Calculated properties

- triclinic Ca3Mg2Fe(CO3)6 [P-1]: DFT-r2SCAN average volume per atom 10.7 Å³/atom
- monoclinic BSe2 [P2_1/c]: r2SCAN+rVV10 average volume per atom 23.9 Å³/atom
- kesterite-type Cu2ZnSiTe4: HSE06+D3 average volume per atom 25.5 Å³/atom
- monoclinic Ti4Ta2C5 [C2/m]: DFT-r2SCAN average volume per atom 11.4 Å³/atom
- K2WO4 [C2/m]: DFT-r2SCAN average volume per atom 18.3 Å³/atom; vs expt.: volume 18.36 Å³/atom (diffraction)
- orthorhombic NaGdTi2O6 [Pmn2_1]: r2SCAN+U average volume per atom 11.1 Å³/atom
- cubic Cs2AgAlF6 [Fm-3m]: DFT-r2SCAN average volume per atom 16.4 Å³/atom
- cubic CuCr2S4 [Fd-3m]: DFT-r2SCAN average volume per atom 17.0 Å³/atom; vs expt.: volume 16.91 Å³/atom (diffraction)
- CeCrN2 [Pnma]: DFT-r2SCAN average volume per atom 12.2 Å³/atom
- Cu7Ag [Pmmm]: DFT-r2SCAN average volume per atom 12.2 Å³/atom
- rhombohedral ordered Hf0.5Zr1.5C [R-3m]: DFT-r2SCAN average volume per atom 17.1 Å³/atom
- tetragonal LaMnRhSi2 [I-4m2]: DFT-r2SCAN average volume per atom 17.8 Å³/atom
- orthorhombic Ru3PdGa4 [Pmmm]: DFT-r2SCAN average volume per atom 13.7 Å³/atom
- monoclinic Ba2SrY2Cu2PtO10 [C2/m]: DFT-r2SCAN average volume per atom 14.0 Å³/atom
- orthorhombic KGaH4 [Pnma]: DFT-r2SCAN average volume per atom 14.8 Å³/atom; vs expt.: volume 15.26 Å³/atom (diffraction)
- rhombohedral RbBiSe2 [R-3m]: r2SCAN+rVV10 average volume per atom 31.6 Å³/atom
- orthorhombic NdNiSn [Pnma]: DFT-r2SCAN average volume per atom 21.7 Å³/atom; vs expt.: volume 21.29 Å³/atom (diffraction)
- hexagonal LiSiB [P6_3mc]: DFT-r2SCAN average volume per atom 10.3 Å³/atom
- Pt7Cu [Fm-3m]: DFT-r2SCAN average volume per atom 14.9 Å³/atom; vs expt.: volume 14.77 Å³/atom (diffraction)
- trigonal K3V3O8 [P-3m1]: r2SCAN+U average volume per atom 14.5 Å³/atom
- tetragonal SrB2Se4 [I422]: HSE06+D3 average volume per atom 21.4 Å³/atom
- monoclinic InV2O6 [C2/m]: DFT-r2SCAN average volume per atom 11.4 Å³/atom
- CdAsP [I212121]: DFT-r2SCAN average volume per atom 23.9 Å³/atom
- cubic Li5GaF8 [P4_332]: DFT-r2SCAN average volume per atom 9.8 Å³/atom